DFT results

Nb6C2ON3 (space group Cm) was studied in r2SCAN, where its average volume per atom equals 11.7 Å3/atom.
Experimentally, LaAlO3 (R-3c) has a volume of 11.05 Å³/atom (diffraction). Within PET-MAD-S 1.6 (machine-learned potential), rhombohedral LaAlO3 (space group R-3c) is found to have an average volume per atom of 10.8 Å3/atom.
Within PBEsol, TaNb3Co4Si4 (space group P-43m) is found to have an average volume per atom of 14.4 Å3/atom.
Ti3Ni (space group P4/mmm) was studied in rMS-RPBEl, where its average volume per atom equals 15.3 Å3/atom.
Ag2ZnPbS4 (space group I-4) was studied in HSE06, where its average volume per atom equals 24.0 Å3/atom.
CuAuSn (space group F-43m) was studied in PBEsol, where its average volume per atom equals 19.7 Å3/atom.
Within r²SCAN+D3(BJ), TiVRhGa (space group F-43m) is found to have an average volume per atom of 14.2 Å3/atom.
Co7In (space group Fm-3m) was studied in TM, where its average volume per atom equals 11.8 Å3/atom.
Within LAK, SrZn2AlGe (space group I4mm) is found to have an average volume per atom of 21.1 Å3/atom.
ordered Ga0.5Al0.5As (space group P3m1) (ε_biax = +1% in the (0001) plane) was studied in r2SCAN, where its average volume per atom equals 23.2 Å3/atom.
As measured, Ta2C (P-3m1) has a volume of 13.77 Å³/atom (293 K, diffraction). anti-CdI2-type Ta2C was studied in HSE06, where its average volume per atom equals 13.7 Å3/atom.
Experiment gives ZnTe (F-43m) a volume of 28.22 Å³/atom (diffraction). ZnTe (space group P3m1) was studied in r2SCAN, where its average volume per atom equals 28.6 Å3/atom.
Within r²SCAN0+SOC, ordered GaP0.2As0.2Sb0.6 (space group R3m) (ε_biax = -1.6% in the (10-10) plane) is found to have an average volume per atom of 24.8 Å3/atom.
Within PET-OMat-S (machine-learned potential), Mg2Zn3SSe4 (space group R3m) is found to have an average volume per atom of 24.2 Å3/atom.
ordered CuIn0.5Ga0.5Se0.5Te1.5 (space group P1) (6 GPa) was studied in PET-OMat-S (machine-learned potential), where its average volume per atom equals 25.5 Å3/atom.
Within MS-PBEl, Ta2Nb (space group I4/mmm) is found to have an average volume per atom of 17.8 Å3/atom.